{"compound": "CoB₄O₆F₂", "space_group": "P-3, No. 147", "method": "r2SCAN+U+rVV10", "average volume per atom [Å3/atom]": 9.0}
{"compound": "NbCr₂C₂", "space_group": "P-3m1, No. 164", "method": "DFT-PBEsol", "density [g/cm3]": 7.26, "formation energy with respect to competing phases [meV atom⁻¹]": 118, "electronic DOS g(E_F) [per eV per atom]": 0.93}
{"compound": "Ga₂Te₃", "space_group": "Cc, No. 9", "method": "r2SCAN+rVV10", "average volume per atom [Å3/atom]": 31.2}
{"compound": "LaPtNbO₆", "space_group": "P2₁/c, No. 14", "method": "DFT-HSE06", "total magnetic moment per atom [Bohr magnetons per atom]": 0.00}
{"compound": "breithauptite (NiSb)", "method": "r2SCAN+rVV10", "average volume per atom [Å3/atom]": 16.9, "experiment": "volume 17.28 Å³/atom (diffraction)"}
{"compound": "Pb₃CdTeSe₃", "space_group": "Pm-3m, No. 221", "method": "r2SCAN+rVV10", "density [g/cm3]": 7.84, "formation energy with respect to competing phases [meV atom⁻¹]": 115, "cohesive energy per atom [eV per atom]": 3.16, "electronic DOS g(E_F) [per eV per atom]": 0.09}
{"compound": "GaSnF₇", "space_group": "C222₁, No. 20", "method": "r2SCAN+U+rVV10", "ΔH_f [eV per atom]": -2.75}
{"compound": "Sn₃Sb₄", "space_group": "P-43m, No. 215", "method": "r2SCAN+rVV10", "average volume per atom [Å3/atom]": 34.2}
{"compound": "NiSi₂S₅", "space_group": "Cmcm, No. 63", "method": "r2SCAN+rVV10", "density [g/cm3]": 2.83, "formation energy with respect to competing phases [meV atom⁻¹]": 32, "cohesive energy per atom [eV per atom]": 4.41}
{"compound": "Sc₄MgSi₂", "space_group": "Cmcm, No. 63", "method": "DFT-r2SCAN", "remark": "the magnetic order is undecided", "total magnetic moment per atom [Bohr magnetons per atom]": 0.00}
{"compound": "Ti₅W₃In₂", "space_group": "Cmmm, No. 65", "method": "DFT-r2SCAN", "average volume per atom [Å3/atom]": 17.1}
{"compound": "Ca₂Ga₂TaN₅", "space_group": "P1, No. 1", "system": "without spin polarization", "method": "DFT-r2SCAN", "average volume per atom [Å3/atom]": 12.2}
{"compound": "CsRb₃MgCr₃Cl₁₂", "space_group": "R-3, No. 148", "method": "r2SCAN+rVV10", "largest local moment [Bohr magnetons]": 3.45, "μ_0M [T]": 0.28, "energy of the lowest non-ferromagnetic order relative to the ferromagnetic state [meV per magnetic atom]": 37}
{"compound": "Cs₂SnGeCl₆", "space_group": "Fm-3m, No. 225", "method": "HSEsol", "average volume per atom [Å3/atom]": 30.9}
{"compound": "ScGaTe2Se", "space_group": "P-3m1", "method": "r2SCAN+rVV10", "total magnetic moment per atom [Bohr magnetons per atom]": 0.00}
{"compound": "CoPd5Ge3", "space_group": "Amm2", "system": "double counting: fixed, bands: r2scan, kelvin: 600", "method": "r2SCAN+DMFT at 600 K with a fixed double counting, paramagnetic", "PM-state E_gap (DMFT) [eV]": 0.0}